{"formula": "AuPdSn2", "sg": "P-31m", "case": "on the lattice of AuCuSn2", "xc": "LAK", "remark": "doubtful", "density of states within about 0.4 eV of the Fermi energy [states/eV per atom]": 0.352}
{"formula": "hexagonal IrAl5Cu", "sg": "No. 187", "case": "+3% equibiaxial strain in (0001)", "xc": "PBE", "density of states within about 0.4 eV of the Fermi energy [states/eV per atom]": 0.401, "average in-plane stress (σxx + σyy)/2 (tensile > 0) [GPa]": 3.136}
{"formula": "L10 PtFe", "xc": "LDA", "density of states within about 0.4 eV of the Fermi energy [states/eV per atom]": 1.329, "max. atomic spin moment ms [Bohr magnetons]": 2.756, "observed": "ordered moment = 2.8 μB (for Fe, by neutron diffraction, on a bulk sample)"}
{"formula": "tetragonal Ta5Ge3", "sg": "No. 140", "case": "-0.5% equibiaxial strain in (001)", "xc": "PBE", "density of states within about 0.4 eV of the Fermi energy [states/eV per atom]": 0.383, "strain energy [meV/atom]": 1.028, "average in-plane stress (σxx + σyy)/2 (tensile > 0) [GPa]": -1.884}
{"formula": "trigonal HfNb5N6", "sg": "No. 162", "xc": "PBEsol", "density of states within about 0.4 eV of the Fermi energy [states/eV per atom]": 0.363}
{"formula": "orthorhombic SnBi2Te4", "sg": "No. 69", "xc": "PBE", "density of states within about 0.4 eV of the Fermi energy [states/eV per atom]": 0.456, "relative energy E_rel (reference: I-4m2 ordering) [meV/atom]": 28.07}
{"formula": "hexagonal Ta3C2Si", "sg": "No. 194", "xc": "PBEsol", "density of states within about 0.4 eV of the Fermi energy [states/eV per atom]": 0.433}
{"formula": "monoclinic ordered WTaGe1.5Si2.5", "sg": "No. 6", "xc": "PBE", "density of states within about 0.4 eV of the Fermi energy [states/eV per atom]": 0.247}
{"formula": "hexagonal SbVS4", "sg": "No. 194", "case": "in the SbVSe4 lattice", "xc": "PBE+D3(BJ)", "density of states within about 0.4 eV of the Fermi energy [states/eV per atom]": 0.668, "spin polarization near the Fermi level [%]": 55.13, "max. atomic spin moment ms [Bohr magnetons]": 1.121}
{"formula": "tetragonal HfNb2N3", "sg": "No. 123", "xc": "WC", "density of states within about 0.4 eV of the Fermi energy [states/eV per atom]": 0.450}
{"formula": "orthorhombic W4CoAl7", "sg": "No. 44", "xc": "SCAN", "density of states within about 0.4 eV of the Fermi energy [states/eV per atom]": 0.608}
{"formula": "orthorhombic NaYIr5Ag5", "sg": "No. 35", "xc": "PBE", "density of states within about 0.4 eV of the Fermi energy [states/eV per atom]": 0.631}